When LaSbTe3 (P21/m) is calculated with MACE-MPA-0 (machine-learned potential), the mean atomic volume is 34 Å^3/atom.
When unstrained AlAs (zincblende, F-43m) is measured, the static permittivity is 10.1 (298 K). We ran DFT (PBE) on AlAs (P63mc) (on the lattice of AlP) and found that its ε(0) is 11.
We ran r2SCAN meta-GGA on NaAuAs (P63/mmc) and found that its ΔEf is -0.4 eV per atom.
Experimentally, CdS (F-43m) has a highest zone-centre phonon of 246 cm⁻¹ (film, 4.1 nm, 100 K, in situ resonant Raman). When hexagonal CdS (+1.6% biaxial strain in the (0001) plane, other dimensions held) is calculated with DFT (PBE) (remark: without LO-TO splitting), the ω_max(Γ) is 270 cm^-1.